{"formula": "ordered In₀.₅Ga₀.₅As", "sg": "P3m1, No. 156", "case": "2/2 superlattice", "xc": "r2SCAN", "computed band gap [eV]": 0.2, "expt.": "In0.5Ga0.5As (alloy): band gap 0.8 eV (polycrystal, 100 K, direct, n = 5e16 to 2.5e18 cm-3, photoconductivity)"}
{"formula": "CoRhZr₄", "sg": "P4/nmm, No. 129", "case": "2/2 superlattice", "xc": "r2SCAN", "density [g/cm³]": 7.659, "mean distance to the nearest neighbour [Å]": 2.824, "lattice constant a [Å]": 3.269, "lattice constant c [Å]": 21.38, "mean distance from Rh to its 8 nearest neighbours [Å]": 2.839, "mean distance from Co to its 8 nearest neighbours [Å]": 2.813}
{"formula": "Pt2TeSeS2", "sg": "P3m1", "case": "2 + 2 superlattice", "xc": "r2SCAN+rVV10", "computed band gap [eV]": 0.0}
{"formula": "As₂Ba₂CuLi", "sg": "Amm2, No. 38", "case": "2/2 superlattice", "xc": "r2SCAN", "mean electron mass [m_e]": 0.23}
{"formula": "Co6NiPt", "sg": "P4/mmm", "case": "2 + 2 superlattice", "xc": "r2SCAN", "volume [Å³/atom]": 12}
{"formula": "davemaoite (CaO₃Si)", "sg": "Pm3̄m, No. 221", "xc": "HSE06", "hole mass (harmonic mean over directions) [m_e]": 0.858}
{"formula": "Co₄FePt", "sg": "Amm2, No. 38", "xc": "PBEsol", "density of states within about 0.4 eV of the Fermi level [states/eV per atom]": 1.160, "spin polarisation near the Fermi level [%]": -48.48, "largest spin moment on one atom [μB]": 2.612}
{"formula": "Al₄Mg₄SiZn", "sg": "Pmmm, No. 47", "case": "1/1 superlattice", "xc": "LDA", "remark": "doubtful", "density of states within about 0.4 eV of the Fermi level [states/eV per atom]": 0.364}
{"formula": "MnSeTe", "case": "atomically thin sheet, bilayer, 180° twist, Se on top of Se", "xc": "mTASK", "remark": "doubtful", "work function [eV]": 4.6}
{"formula": "AgCuN₄P₂", "sg": "I4̄, No. 82", "case": "1/1 superlattice", "xc": "rSCAN", "remark": "doubtful: it includes the strain energy of another functional's geometry", "energy of formation [eV/atom]": -0.1}
{"formula": "LiCoIrSi", "sg": "F-43m", "case": "1 + 1 superlattice", "xc": "HSE06", "volume [Å³/atom]": 11}
{"formula": "AlN", "xc": "PBEsol", "elastic constant C44 [GPa]": 111.7, "Poisson's ratio (Hill average)": 0.253, "Vickers hardness (empirical estimate) [GPa]": 18.09, "longitudinal speed of sound in a polycrystal [km/s]": 10.55, "transverse speed of sound in a polycrystal [km/s]": 6.069, "elastic Debye temperature [K]": 917.4, "expt.": "C44 118 GPa (hexagonal, single crystal, 298 K), Poisson's ratio 0.25 (ceramic, 298 K), Knoop hardness 12 GPa (295 K), longitudinal speed of sound 10570 m/s, transverse speed of sound 6333 m/s, or 6.333 km/s (wurtzite), Debye temperature 1150 K (wurtzite)"}
{"formula": "NbIrCo2", "sg": "Ama2", "xc": "PBEsol", "computed band gap [eV]": 0.0}
{"formula": "Co₄CuFe₃", "sg": "P4/mmm, No. 123", "xc": "LDA", "computed band gap [eV]": 0.0}
{"formula": "MnVRh2", "sg": "P4/mmm", "case": "3 + 3 superlattice", "xc": "HSE06", "remark": "not the ground state", "net moment [μB/atom]": 1.4}
{"formula": "CCdTi₂", "sg": "R3̄m, No. 166", "xc": "r2SCAN-L", "energy of formation [eV/atom]": -0.6}
{"formula": "ordered ZnS₀.₂₅Se₀.₂₅Te₀.₅", "sg": "I4̄, No. 82", "xc": "PET-MAD-S 1.6+D3(BJ) (machine-learned potential)", "shear modulus (Hill average) [GPa]": 27.38, "Young's modulus (Hill average) [GPa]": 70.96, "elastic constant C11 [GPa]": 80.88, "elastic constant C12 [GPa]": 46.14, "elastic constant C13 [GPa]": 46.58, "elastic constant C33 [GPa]": 80.98}
{"formula": "4H-SiC", "sg": "P63mc", "xc": "SCAN+rVV10", "volume [Å³/atom]": 10, "expt.": "SiC (51-layer polytype, R3m): volume 10.34 Å³/atom (diffraction)"}
{"formula": "TiVB2", "sg": "Amm2", "case": "1 + 1 superlattice", "xc": "r2SCAN-L", "density of states within about 0.4 eV of the Fermi level [states/eV per atom]": 0.443}
{"formula": "K2Al2SeS3", "sg": "Cm", "xc": "HSE06", "volume [Å³/atom]": 21}
{"formula": "BaCa₄SeSrTe₅", "sg": "C2/m, No. 12", "case": "2/2 superlattice", "xc": "r2SCAN", "energy of formation [eV/atom]": -2.0}
{"formula": "AgCu₂NaS₆Zr₂", "sg": "C2/m, No. 12", "case": "2/2 superlattice", "xc": "r2SCAN", "density [g/cm³]": 4.608, "mean distance to the nearest neighbour [Å]": 2.429, "lattice constant a [Å]": 12.62, "lattice constant b [Å]": 3.687, "lattice constant c [Å]": 19.60, "β of the conventional cell [°]": 90.20}
{"formula": "Ti4NiPt", "sg": "P4/mmm", "case": "1 + 1 superlattice", "xc": "EV93", "density of states within about 0.4 eV of the Fermi level [states/eV per atom]": 0.811}
{"formula": "ordered Pd₂AgAl₀.₅Ga₀.₅", "sg": "Pmmm, No. 47", "case": "1/1 superlattice", "xc": "HSE06", "volume [Å³/atom]": 15}